compound & space group & theory & remark & result & experiment \\
\hline
AuAlGeSe$_{4}$ & I$\bar{4}$ & r2SCAN & - & shear modulus (Hill average) 20.79 GPa; Young's modulus (Hill average) 53.36 GPa; elastic constant C11 58.41 GPa; elastic constant C12 27.97 GPa; elastic constant C13 33.88 GPa & - \\
Ag$_{8}$Cu & P$\bar{3}$m1 & GFN1-xTB (tight binding) & - & shear modulus (Hill average) 22.53 GPa; Young's modulus (Hill average) 63.27 GPa; elastic constant C11 141.0 GPa; elastic constant C12 93.69 GPa; elastic constant C13 91.24 GPa; elastic constant C33 153.1 GPa & - \\
Ta3Nb3In2 & I4mm & MACE-MPA-0 (machine-learned potential) & - & shear modulus (Hill average) 52.74 GPa; Young's modulus (Hill average) 140.9 GPa; elastic constant C11 235.6 GPa; elastic constant C12 94.54 GPa; elastic constant C13 111.0 GPa; elastic constant C33 185.8 GPa & - \\
Mg$_{2}$LiCd$_{3}$Cu$_{2}$ & C222 & SevenNet-l3i5 (machine-learned potential) & - & shear modulus (Hill average) 7.88 GPa; Young's modulus (Hill average) 22.62 GPa; Poisson's ratio (Hill average) 0.435; longitudinal speed of sound in a polycrystal 3.352 km/s; transverse speed of sound in a polycrystal 1.138 km/s; elastic Debye temperature 147.8 K & - \\
LiH & Fm$\bar{3}$m & WC & - & shear modulus (Hill average) 46.30 GPa; Young's modulus (Hill average) 98.88 GPa; elastic constant C11 91.69 GPa; elastic constant C12 11.36 GPa; elastic constant C44 50.91 GPa & shear modulus = 35 GPa (polycrystal, 298 K, 7Li isotope, ultrasound), Young's modulus = 78.1 GPa (polycrystal, 298 K, 6Li isotope, ultrasound), C11 = 67.2 GPa (298 K, adiabatic, 7Li isotope), C12 = 14.76 GPa (single crystal, 298 K, natural Li isotopes, adiabatic), C44 = 42.4 GPa (single crystal, ultrasonic sound velocity) \\
Sr$_{2}$In$_{6}$Sn & P$\bar{3}$m1 & HSE06 & - & shear modulus (Hill average) 17.75 GPa; Young's modulus (Hill average) 46.21 GPa; elastic constant C11 63.86 GPa; elastic constant C12 27.05 GPa; elastic constant C13 25.87 GPa; elastic constant C33 64.14 GPa & - \\
KCl$_{2}$ & C2/m & rev-vdW-DF2 & - & shear modulus (Hill average) 6.54 GPa; Young's modulus (Hill average) 17.11 GPa; Poisson's ratio (Hill average) 0.309; longitudinal speed of sound in a polycrystal 3.477 km/s; transverse speed of sound in a polycrystal 1.830 km/s & - \\
Al$_{4}$PAs$_{3}$ & Amm2 & PET-OMAD-S (machine-learned potential) & - & shear modulus (Hill average) 37.20 GPa; Young's modulus (Hill average) 94.98 GPa; Poisson's ratio (Hill average) 0.277; Vickers hardness (empirical estimate) 5.617 GPa; longitudinal speed of sound in a polycrystal 5.960 km/s; transverse speed of sound in a polycrystal 3.311 km/s & - \\
K2Se5 & C2/m & PBEsol & - & shear modulus (Hill average) 11.38 GPa; Young's modulus (Hill average) 29.08 GPa; Poisson's ratio (Hill average) 0.277; longitudinal speed of sound in a polycrystal 3.019 km/s; transverse speed of sound in a polycrystal 1.677 km/s & - \\
Hg2Zn3SSe4 & R3m & Stillinger-Weber (force field) & - & shear modulus (Hill average) 25.70 GPa; Young's modulus (Hill average) 68.04 GPa; elastic constant C11 106.6 GPa; elastic constant C12 48.91 GPa; elastic constant C13 42.68 GPa; elastic constant C33 98.58 GPa & - \\
BeCu$_{3}$O$_{4}$ & P$\bar{4}$3m & N12 & doubtful: the cell is unstable against strain in DFT & shear modulus (Hill average) 52.80 GPa; Young's modulus (Hill average) 143.5 GPa; elastic constant C11 225.3 GPa; elastic constant C12 142.2 GPa; elastic constant C44 61.93 GPa; Poisson's ratio (Hill average) 0.359 & - \\
CaGeC$_{2}$O$_{6}$ & R$\bar{3}$ & MACE-MPA-0 (machine-learned potential) & - & shear modulus (Hill average) 27.05 GPa; Young's modulus (Hill average) 72.22 GPa; elastic constant C11 138.9 GPa; elastic constant C12 65.93 GPa; elastic constant C13 51.27 GPa; elastic constant C33 78.26 GPa & - \\
RbMgAgTe$_{2}$ & I$\bar{4}$m2 & r2SCAN & - & shear modulus (Hill average) 10.61 GPa; Young's modulus (Hill average) 27.56 GPa; elastic constant C11 52.68 GPa; elastic constant C12 8.08 GPa; elastic constant C13 12.45 GPa & - \\
MoPd$_{8}$ & I4/mmm & MEAM (force field) & - & shear modulus (Hill average) 55.82 GPa; Young's modulus (Hill average) 153.8 GPa; elastic constant C11 302.8 GPa; elastic constant C12 139.1 GPa; elastic constant C13 187.9 GPa; elastic constant C33 250.2 GPa & - \\
Ti$_{5}$Ni$_{4}$Pt & P4/mmm & PET-OMat-S (machine-learned potential) & - & shear modulus (Hill average) 25.60 GPa; Young's modulus (Hill average) 72.69 GPa; elastic constant C11 153.4 GPa; elastic constant C12 142.8 GPa; elastic constant C13 151.4 GPa; elastic constant C33 189.1 GPa & - \\
Tl$_{2}$Te$_{5}$ & C2/m & PET-MAD-S 1.6 (machine-learned potential) & - & shear modulus (Hill average) 7.33 GPa; Young's modulus (Hill average) 19.52 GPa; Poisson's ratio (Hill average) 0.331; longitudinal speed of sound in a polycrystal 2.053 km/s; transverse speed of sound in a polycrystal 1.031 km/s; elastic Debye temperature 104.3 K & - \\